Computed values

compound  space group  system  expt.  theory  remark  result
SnC3  P-4m2, tetragonal  -  -  GW (G0W0 from PBE)  -  theoretical min. direct gap 1.206 eV
NaLiClBr  R3m, rhombohedral  -  -  PBE+D3(BJ)  -  average ε∞ 2.902; direction-averaged n(0) 1.704; refractive index difference ne − no -0.009
cubic perovskite PbTiO3  -  Pm-3m starting model  PbTiO3 (macedonite, P4mm): formation enthalpy = -1198.7 kJ/mol (298.15 K)  vdW-DF-C09  -  ΔHf -2.60 eV/atom
Ni2PAs  P-6m2  +1% biaxial strain in the (0001) plane  -  PBEsol  -  softest optical mode frequency at q = 0 (negative if unstable) 97.16 cm^-1
Sn3Si3C4Ge2  P3m1, trigonal  at a pressure of 5 GPa  -  PBE  -  volume per atom 15.9 Å³ per atom
YLiOS  P3m1, trigonal  -  -  PBE  -  softest optical mode frequency at q = 0 (negative if unstable) 122.6 cm^-1; average ε∞ 4.448; direction-averaged n(0) 2.109; refractive index difference ne − no 0.320
rutile SnO2  -  uniaxial strain ∥ [100]: +0.75%  -  rigid-ion Morse (force field)  -  softest optical mode frequency at q = 0 (negative if unstable) 171.7 cm^-1
HfWSbP  Imm2  +2.4% biaxial strain in the (001) plane  -  PBE  -  average DOS within approximately ±0.2 eV of the Fermi level 0.178 states/eV per atom; strain-induced change in total energy 17.52 meV atom⁻¹; mean biaxial stress (tension positive) 6.149 GPa
coesite (SiO2)  C2/c  -4.5% biaxial strain in the (001) plane, other dimensions held  -  MACE-MPA-0 (machine-learned potential)  -  strain-induced change in total energy 39.43 meV atom⁻¹; mean biaxial stress (tension positive) -12.91 GPa
antiperovskite Ca3PbO  Pm-3m, cubic  -  volume = 22.77 Å³/atom (diffraction)  r2SCAN  -  volume per atom 22.8 Å³ per atom
SnMgO2  Imma, orthorhombic  -  -  rev-vdW-DF2  -  lattice parameter along the a axis 5.520 Å; lattice parameter b 5.575 Å; unit-cell parameter c 8.807 Å; density ρ 4.289 g/cc; average nearest-neighbor distance ⟨dNN⟩ 2.058 Å; min. O–1NN distance 2.002 Å
Ti2ZnSn  Pmmm  at 4.5 GPa  -  r2SCAN+rVV10  -  average DOS within approximately ±0.2 eV of the Fermi level 0.646 states/eV per atom; ⟨vF⟩ 3.696 10⁵ m/s
Sr3Zr2O7  I4/mmm, tetragonal  same cell size and shape as Sr3Ti2O7  -  LAK  -  effective mass of electrons 0.50 m₀
Ga7N6As  R3m, rhombohedral  -  -  LDA  doubtful  average DOS within approximately ±0.4 eV of the Fermi level 0.115 states/eV per atom
MgZn2O3  P3m1  -3% biaxial strain in the (10-10) plane  -  rigid-ion Morse (force field)  -  strain-induced change in total energy 8.814 meV atom⁻¹; mean biaxial stress (tension positive) -3.866 GPa
HfSe2  -  two-dimensional crystal, uniaxial ΔL/L0 = +0.8% along the in-plane direction orthogonal to a shortest lattice vector  -  LDA  without LO-TO splitting  highest-frequency Γ mode without LO–TO splitting 226 cm^-1